* InSe3Sn [P-31m, No. 162]: HSE06+D3 net spin moment 0.00 μB/atom
* N2OSr3Zn [P4/mmm, No. 123]: the study of doping limits (r²SCAN, against HSE06's band edges) upper limit of the Fermi level under n-type doping, measured down from the CBM 0.34 eV, VBM-referenced Fermi energy at the hole-doping limit 0.73 eV
* NbP [P-6m2], (10-11) surface: r²SCAN+rVV10 surface energy γ 2.46 J m⁻²
* HgNO3 [P2_1, No. 4]: DFT (r2SCAN) bulk modulus K 18 GPa
* B24LiRu15 [P3m1, No. 156]: DFT (r2SCAN) ρ_calc 7.94 g/cm^3, decomposition energy (negative if stable) 59 meV/atom, E_coh per atom 6.41 eV per atom, DOS at EF 0.22 per eV per atom
* AsIrSe [P2_13, No. 198], neutral Se vacancy defect: r²SCANh total magnetic moment change ΔM upon vacancy formation 0.00 μ_B
* BiGaO4 [P2/c]: hybrid DFT (HSE06) calculated smallest valence-to-conduction band separation at the same k-point 1.18 eV, calculated energy gap including spin-orbit interaction 1.16 eV
* CaCu3Pd2(11-21) slab [P6/mmm, No. 191]: RPBE (remark: on (11−21), C next to Cu and Pd, O to Ca and Cu) dissociation barrier of adsorbed CO2 (RPBE) 0.27 eV, DFT-RPBE energy of side-by-side CO2 dissociation products -0.29 eV
* AlCuHf [Amm2, No. 38]: DFT (r2SCAN) ρ_calc 9.43 g/cm^3, decomposition energy (negative if stable) 59 meV/atom, E_coh per atom 5.03 eV per atom, DOS at EF 0.55 per eV per atom
* MgO3Zr(0001) slab [R-3, No. 148]: r²SCAN+rVV10 ionization energy 6.13 eV
* Al4CN3Ti8(01-12) slab [P-3m1, No. 164]: DFT (r2SCAN) workfunction 3.84 eV
* Al3NiTi2 [P6_3/mmc, No. 194]: DFT (r2SCAN) calculated bandgap 0.00 eV
* B2MgO4 [C2/c, No. 15], neutral B vacancy defect: DFT (r2SCAN) total magnetic moment change ΔM upon vacancy formation 1 μ_B
* LuMoO4 [P2/c, No. 13]: hybrid DFT (HSE06) calculated bandgap 1.64 eV
* HfNTi3(010) slab [Pmn2_1, No. 31]: RPBE E_ads(H) from RPBE -0.908 eV
* BeCu2GeSe4(112) slab [I-42m, No. 121]: DFT (r2SCAN) (remark: on the Se side of (112), next to Se) H2 dissociation barrier starting from the gas-phase molecule at the r2SCAN level 0.968 eV, adsorption energy ΔE_ads of H2 dissociated into neighboring fragments, calculated with r2SCAN -0.15 eV, r2SCAN transition-state energy for H2 dissociation 0.97 eV
* Nb4Si3W [I4/mcm, No. 140]: DFT (r2SCAN) mean atomic volume 15.7 Å³ per atom
* Te3Tl2Zr [P2_1/m, No. 11]: r²SCAN+rVV10 net spin moment 0.00 μB/atom
* LuO32Sr23Zr4 [Cmmm, No. 65]: DFT (r2SCAN) shear elastic modulus 58 GPa, modulus of elasticity in tension 143 GPa
* Cd8Hg7ReS8Te8 [P1, No. 1]: r²SCAN+rVV10 mean atomic volume 29.0 Å³ per atom
* AuCu3-type NdPt3, compare: structure: DFT (LDA) (remark: 4f levels left out) DFT-LDA atomic volume 17.31 Å³ per atom, E_form calculated within the LDA -0.834 eV per atom [experiment: volume 16.72 Å³/atom (diffraction)]
* GaNb8O48Sb7Ti8 [P1, No. 1]: r²SCANh net spin moment 0.00 μB/atom
* C54 Ge2Ti(131) slab: BEEF-vdW, on RPBE's structures O adsorption energy (BEEF-vdW) -1.26 eV
* 1T-PtSe2: hybrid DFT (HSE06) calculated bandgap 0.00 eV [experiment: PtSe2 (1T, P-3m1): band gap 0.62 eV (film, bilayer, scanning tunneling spectroscopy)]
* Ba2Rh2Sn(100) slab [C2/c, No. 15]: DFT (r2SCAN) workfunction 2.29 eV
* Co4FeSi3Th [P4/mmm, No. 123]: DFT (r2SCAN) ρ_calc 8.32 g/cm^3, decomposition energy (negative if stable) 1 meV/atom, E_coh per atom 5.43 eV per atom, DOS at EF 0.36 per eV per atom
* N4Nb2Sm(130) slab [Cmcm, No. 63]: DFT (r2SCAN) workfunction 2.59 eV
* CSi36W18 [Pm, No. 6], no spin: DFT (r2SCAN) mean atomic volume 13.3 Å³ per atom
* O6Sc3Y(30-1) slab [P2_1/m, No. 11]: DFT (r2SCAN) electron affinity Eea calculated with a semilocal XC functional 3.47 eV, ionisation potential from a semi-local functional 6.66 eV
* Cu4S3Te [Pmn2_1, No. 31]: r²SCAN+rVV10 net spin moment 0.00 μB/atom
* Er8Eu7SrTe16 [R-3m, No. 166]: r²SCAN+rVV10 (remark: 4f moments left out; the magnetic order is undecided) net spin moment 0.22 μB/atom
* CuHg2GaSe4 [I-4], (103) surface: DFT (r2SCAN) surface energy γ 0.35 J m⁻²